A (100) slab of Fe$_3$Co$_2$Ni in Cmmm, #65 (slab thickness = 5.7 Å) was studied in DFT-PBE, where its mean density of states in a window of roughly ±0.2 eV centred on E$_F$ equals 0.969 states/eV per atom, its spin polarization near the Fermi level equals -64.45 % and its largest on-site spin moment equals 3.009 μB.

A sheet of MoReS$_3$Se in Pm, #6 (1L) was studied in PBE+D3(BJ), where its mean density of states in a window of roughly ±0.2 eV centred on E$_F$ equals 0.480 states/eV per atom.

face-centered cubic Ni was studied in PW91, where its mean density of states in a window of roughly ±0.2 eV centred on E$_F$ equals 1.582 states/eV per atom, its Fermi-surface average of v$_F$ equals 2.966 10⁵ m/s, its spin polarization near the Fermi level equals -79.03 % and its largest on-site spin moment equals 0.689 μB. Experiment gives it an ordered moment of 0.6 μB (for Ni, reduced to saturation at 0 K).

Within DFT-PBE, YAuPb in F-43m is found to have a mean density of states in a window of roughly ±0.2 eV centred on E$_F$ of 0.073 states/eV per atom.

A (100) slab of PtNiSi in I-4m2, #119 (slab thickness = 7.8 Å) was studied in DFT-PBE, where its mean density of states in a window of roughly ±0.2 eV centred on E$_F$ equals 0.519 states/eV per atom.

ZrW$_2$TiC$_4$ in C2/m, #12 was studied in DFT-PBE, where its mean density of states in a window of roughly ±0.2 eV centred on E$_F$ equals 0.318 states/eV per atom.

Within DFT-PBE, CrFeCoSi in F-43m, #216 (remark: doubtful) is found to have a mean density of states in a window of roughly ±0.2 eV centred on E$_F$ of 0.859 states/eV per atom, a Fermi-surface average of v$_F$ of 1.659 10⁵ m/s, a spin polarization near the Fermi level of 29.41 % and a largest on-site spin moment of 2.333 μB.

A (001) slab of Co$_3$Cu$_2$ in Immm, #71 (slab thickness = 12.1 Å) was studied in DFT (LDA), where its mean density of states in a window of roughly ±0.2 eV centred on E$_F$ equals 1.264 states/eV per atom, its spin polarization near the Fermi level equals -64.63 % and its largest on-site spin moment equals 1.635 μB.

A (10-10) slab of Mn$_2$P in P-62m, #189 (slab thickness = 15.6 Å) was studied in DFT-PBEsol, where its mean density of states in a window of roughly ±0.2 eV centred on E$_F$ equals 0.863 states/eV per atom, its spin polarization near the Fermi level equals 18.41 % and its largest on-site spin moment equals 2.506 μB.

Within DFT-PBE, a (010) slab of ZrNiSi$_2$ in Pmn2$_1$, #31 (slab thickness = 11.4 Å) is found to have a mean density of states in a window of roughly ±0.2 eV centred on E$_F$ of 0.503 states/eV per atom.

Within r2SCAN+SOC, a (11-20) slab of WTi$_3$C$_4$ in R-3m, #166 (slab thickness = 7.7 Å) is found to have a mean density of states in a window of roughly ±0.2 eV centred on E$_F$ of 0.337 states/eV per atom.

Within DFT-PBE, a (100) slab of YNi$_2$B$_2$C in I4/mmm, #139 (slab thickness = 5.3 Å) is found to have a mean density of states in a window of roughly ±0.2 eV centred on E$_F$ of 0.507 states/eV per atom.

A (001) slab of Pb in Fm-3m, #225 (slab thickness = 7.4 Å) was studied in WC (remark: doubtful), where its mean density of states in a window of roughly ±0.2 eV centred on E$_F$ equals 0.806 states/eV per atom.

Within DFT-PBEsol, a (11-20) slab of ordered NiP$_{0.5}$As$_{0.5}$ in P-6m2, #187 (slab thickness = 8.7 Å) is found to have a mean density of states in a window of roughly ±0.2 eV centred on E$_F$ of 0.556 states/eV per atom.

Within DFT-PBEsol, TaVC$_2$ in P4/mmm, #123 is found to have a mean density of states in a window of roughly ±0.2 eV centred on E$_F$ of 0.503 states/eV per atom and a Fermi-surface average of v$_F$ of 5.237 10⁵ m/s.

Within r2SCAN+rVV10, a (100) slab of TiW$_2$ in Fmmm, #69 (slab thickness = 9.5 Å) is found to have a mean density of states in a window of roughly ±0.2 eV centred on E$_F$ of 1.068 states/eV per atom.

Within DFT-r2SCAN, Ti$_3$NbCN$_3$ in R3m, #160 is found to have a mean density of states in a window of roughly ±0.2 eV centred on E$_F$ of 0.363 states/eV per atom.

Within DFT-PBEsol, MnPtAs in F-43m is found to have a mean density of states in a window of roughly ±0.2 eV centred on E$_F$ of 0.271 states/eV per atom, a Fermi-surface average of v$_F$ of 6.292 10⁵ m/s, a spin polarization near the Fermi level of 87.39 % and a largest on-site spin moment of 3.689 μB.

A (110) slab of Fe$_3$Sn in Fm-3m, #225 (slab thickness = 4.2 Å) was studied in DFT (LDA), where its mean density of states in a window of roughly ±0.2 eV centred on E$_F$ equals 0.927 states/eV per atom, its spin polarization near the Fermi level equals -27.77 % and its largest on-site spin moment equals 2.429 μB.

Within DFT (LDA), a (100) slab of Co$_2$NiAl in I4/mmm, #139 (slab thickness = 7.0 Å) is found to have a mean density of states in a window of roughly ±0.2 eV centred on E$_F$ of 1.345 states/eV per atom, a spin polarization near the Fermi level of -68.34 % and a largest on-site spin moment of 1.362 μB.

Within DFT-PBE, a (001) slab of bcc In (slab thickness = 9.3 Å) (remark: doubtful: the k-mesh, or the interpolation on it, may be too coarse) is found to have a mean density of states in a window of roughly ±0.2 eV centred on E$_F$ of 0.461 states/eV per atom.

A sheet of FeS in P4/nmm, #129 (3-layer) was studied in DFT (LDA) (remark: doubtful), where its mean density of states in a window of roughly ±0.2 eV centred on E$_F$ equals 0.535 states/eV per atom.

A (010) slab of PtPdSi$_2$ in P2$_1$/m, #11 (slab thickness = 5.4 Å) was studied in DFT-PBE, where its mean density of states in a window of roughly ±0.2 eV centred on E$_F$ equals 0.409 states/eV per atom.

The (100) surface of BaCoNiAs2 in I-4m2 (8.1 Å film) was studied in DFT-PBEsol, where its mean density of states in a window of roughly ±0.2 eV centred on E$_F$ equals 0.732 states/eV per atom and its largest on-site spin moment equals 0.001 μB.

Within DFT-PBE, the (11-20) surface of LaY in R3m (3.7 Å film) is found to have a mean density of states in a window of roughly ±0.2 eV centred on E$_F$ of 2.724 states/eV per atom.

Within r2SCAN+rVV10, a (010) slab of Hf$_2$ZrTi$_2$N$_5$ in Imm2, #44 (slab thickness = 8.8 Å) is found to have a mean density of states in a window of roughly ±0.2 eV centred on E$_F$ of 0.455 states/eV per atom.

A (100) film of Pd$_2$InSb (film thickness ~8 Å, plane indexed on the ordered lattice) was studied in DFT-PBE, where its mean density of states in a window of roughly ±0.2 eV centred on E$_F$ equals 0.454 states/eV per atom.

Within PBE+D3(BJ), a sheet of 3R-NbSe$_2$ (2-layer) is found to have a mean density of states in a window of roughly ±0.2 eV centred on E$_F$ of 0.870 states/eV per atom.

hexagonal WN in P-6m2, #187 was studied in DFT-PBE, where its mean density of states in a window of roughly ±0.2 eV centred on E$_F$ equals 0.517 states/eV per atom and its Fermi-surface average of v$_F$ equals 7.041 10⁵ m/s.

CoPtSi$_2$ in Pmn2$_1$, #31 was studied in DFT-PBEsol, where its mean density of states in a window of roughly ±0.2 eV centred on E$_F$ equals 0.203 states/eV per atom.

Within r2SCAN+D3(BJ), Ca$_2$CuO$_3$ in Immm, #71 is found to have a mean density of states in a window of roughly ±0.2 eV centred on E$_F$ of 0.113 states/eV per atom.

A (001) slab of Ag in Fm-3m, #225 (slab thickness = 10.1 Å) was studied in DFT-PBE, where its mean density of states in a window of roughly ±0.2 eV centred on E$_F$ equals 0.243 states/eV per atom.